Benchmark for C3H10ClN3S (P-1)

Volume. Calculations give 9.67 Å³/atom with r²SCAN+rVV10. Experiment gives 10.10 Å³/atom (293 K, diffraction).